Calculated properties

MoNbAl₂ (P4/mmm) was studied in PET-OMAD-S (machine-learned potential), where its volume equals 16 Å³ per atom.

MgSi (Cmcm) was studied in hybrid DFT (HSE06), where its volume equals 19 Å³ per atom.

Within PET-OMat-S (machine-learned potential), AuIn₃As₂Te₂ (P4̄m2) is found to have a volume of 32 Å³ per atom.

Within DFT (PBEsol), MgTiCu₄ (F4̄3m) is found to have a volume of 13 Å³ per atom.

Within DFT (PBEsol), Zn₂HgSe₂Te (Cm) is found to have a volume of 26 Å³ per atom.

Within DFT (r2SCAN), BaPtZnAl2 (I4mm) is found to have a volume of 22 Å³ per atom.

Within DFT (LDA), Cs₅H₃F₂ (C2/m) (+2.4% biaxial strain in the (001) plane) is found to have a volume of 27 Å³ per atom.

Within PET-OMAD-S (machine-learned potential), CuAl2AsSe2 (I-4m2) is found to have a volume of 22 Å³ per atom.

Within PET-OMAD-S (machine-learned potential), KCdSbBr₆ (P312) is found to have a volume of 35 Å³ per atom.

Within r2SCAN+D3(BJ)-ATM, GaAlSb2 (Pmm2) is found to have a volume of 29 Å³ per atom.

ilmenite-type CuVO₃ (R3̄) was studied in BLYP, where its volume equals 11 Å³ per atom.

Within HISS, Sc2NbVO7 (Cm) is found to have a volume of 13 Å³ per atom.

ScPd₂Ga (P6₃/mmc) was studied in HSEsol, where its volume equals 17 Å³ per atom. When ScPd2Ga (Fm-3m) is measured, the volume is 15.97 Å³/atom (diffraction).

Cu₃In₂Ge (P6/mmm) was studied in OFR2, where its volume equals 17 Å³ per atom.

Within PET-OMat-S (machine-learned potential), HgZn4Te5 (R3m) (at 0.5 GPa) is found to have a volume of 31 Å³ per atom.

ordered PdGe₀.₅Si₀.₅ (P4mm) was studied in PET-MAD-S 1.6 (machine-learned potential), where its volume equals 15 Å³ per atom.

HfNbPtS₆ (P3m1) was studied in r2SCAN+rVV10, where its volume equals 20 Å³ per atom.

monoclinic zirconium(IV) molybdate (C2/c) (+1% uniaxial strain along [100]) was studied in DFT (PBEsol), where its volume equals 13 Å³ per atom. In experiments on unstrained ZrMo2O8 (C2/c), the volume is 13.00 Å³/atom (diffraction).

Within DFT (PBEsol), KZn₄P₃ (R3̄m) is found to have a volume of 19 Å³ per atom. Measurements on KZn4P3 (R-3m) find a volume of 20.19 Å³/atom (200 K, diffraction).

W₄Nb₃Mo (Cm) (+1.5% biaxial strain in the (001) plane) was studied in HISS+SOC, where its volume equals 17 Å³ per atom.

B₂AsN (P4̄m2) (+1% biaxial strain in the (001) plane) was studied in DFT (LDA), where its volume equals 9 Å³ per atom.

Within rVV10, C3BrN (P21/m) (remark: doubtful: it relaxed to a cell whose proportions differ from the given one's by over 8%) is found to have a volume of 18 Å³ per atom.

ordered In₀.₂Al₀.₈P (R3m) (at 4.5 GPa) was studied in GFN1-xTB (tight binding), where its volume equals 21 Å³ per atom.

AlInGa2As3Sb (Amm2) (+3% biaxial strain in the (001) plane) was studied in DFT (PBEsol), where its volume equals 26 Å³ per atom.

Within SevenNet-0 (machine-learned potential), CrMo₂Fe₆Si₃ (Immm) (remark: doubtful: it relaxed to a cell whose proportions differ from the given one's by over 8%) is found to have a volume of 12 Å³ per atom.

Within DFT (PBEsol), TiHfAu (P4/nmm) is found to have a volume of 18 Å³ per atom.

ScKTe₂ (P3̄m1) was studied in DFT (PBEsol), where its volume equals 32 Å³ per atom.

KB₂BiO₆ (R3̄) was studied in DFT (PBEsol), where its volume equals 14 Å³ per atom.

Within PET-OMat-S+D3(BJ) (machine-learned potential), PbCaO2 (Pnma) (at 8 GPa) is found to have a volume of 15 Å³ per atom.

Within r2SCAN-L, Cu3Au-type NiPt₃ is found to have a volume of 15 Å³ per atom.

Within DFT (LDA), Pb₃SnSeTe₃ (P4/mmm) is found to have a volume of 31 Å³ per atom.

InGaAlSb3 (Cm) was studied in DFT (PBEsol), where its volume equals 31 Å³ per atom.